Simulation summary

1. ordered ZnS0.75Se0.25 in Pm, #6: r2SCAN meta-GGA computed bandgap energy 2.46 eV
2. SnPbSi2Ge4 in I-4, #82, (001) in-plane biaxial strain of +1%: r2SCAN meta-GGA (remark: doubtful: the gap is so narrow that the bands may be crossed or inverted) computed bandgap energy 0.05 eV
3. NbSiC2 in P-4m2, #115: DFT (PBE) computed bandgap energy 0.00 eV
4. Cd2MgSe3 in P3m1, +3% uniaxial strain along [1-100]: r²SCAN0 computed bandgap energy 2.90 eV
5. Na4PtPdF12 in R-3m: DFT (PBEsol) computed bandgap energy 1.53 eV
6. Li2TaNbO6 in R-3, #148, under 9 GPa pressure: HSE06@PBE computed bandgap energy 4.88 eV
7. NaCl-type ytterbium monoselenide, biaxially strained by +3% in the (001) plane, cell otherwise fixed: HSE06 hybrid DFT (remark: 4f levels left out) computed bandgap energy 2.78 eV [lab value: unstrained YbSe (Fm-3m): band gap 1.35 eV (lower end of a quoted experimental range)]
8. ordered CdSe0.25Te0.75 in Pmm2, #25: r2SCAN meta-GGA computed bandgap energy 0.98 eV